Crystal	Space group	System	observed	Functional	Formation energy [eV per atom]
CaLi₂Na₂P₂	R3̄m, #166	-	-	r2SCAN+rVV10	-0.82
Bi₂LiSb	P4/mmm, #123	-	-	r2SCAN+rVV10	-0.13
NaSbBr₂F₄	P4₂/m, #84	-	-	r²SCAN	-2.07
Be(N3)2	P42/m	-	-	r2SCAN+rVV10	0.14
ordered Na₀.₅Li₀.₅WNF₄	C2, #5	-	-	r²SCAN	-2.40
cubic antiperovskite PbSr₃O	-	-	-	r²SCAN	-1.67
LiNiPt2Sn2	Cmmm	-	-	r²SCAN	-0.43
Li₂NaSi	R3̄m, #166	-	-	r²SCAN	-0.05
strontium diazide (Sr(N₃)₂)	I4₁/amd, #141	-	Sr(N3)2 (Fddd): formation enthalpy 8.8 kJ/mol (298 K)	r²SCAN	-0.12
2H-niobium(IV) sulfide	-	spin-unpolarized	NbS2 (phase not stated): formation enthalpy -356 kJ/mol (298.15 K)	r²SCAN	-1.20
OsCa₂H₆	Fm3̄m, #225	-	-	r²SCAN	-0.71
calcium yttrium aluminate (CaYAlO₄)	Cmcm, #63	-	-	r²SCAN	-3.49
Al₂CuY	Cmcm, #63	-	-	r²SCAN	-0.49
WGaCs₃O₆	P2, #3	-	-	r²SCAN	-2.21
cadmium gallium telluride (CdGa₂Te₄)	P4̄2m, #111	-	-	r2SCAN+rVV10	-0.42
AgLiF₄	Ibam, #72	-	-	r²SCAN	-1.88
ZrYSb	P4/nmm, #129	-	-	r2SCAN+rVV10	-0.97
Pd2CuHg	I4/mmm	-	-	r²SCAN	-0.16
NiCrO4	P2/c	-	-	r2SCAN+rVV10	-1.56
Ti3Cu	P4/mmm	-	-	r²SCAN	-0.05
rubidium aluminium molybdate (RbAlMo₂O₈)	P3̄m1, #164	-	-	r2SCAN+rVV10	-2.45
gamma-CuTi-type AgTi	-	-	formation enthalpy -3.199 kJ/mol (powder, direct synthesis calorimetry)	PBEsol	-0.08
CdCaO₂	I4₁/amd, #141	-	-	HSE06	-2.04
SnAgCs₂Br₄Cl₂	I4/mmm, #139	-	-	r²SCAN	-1.38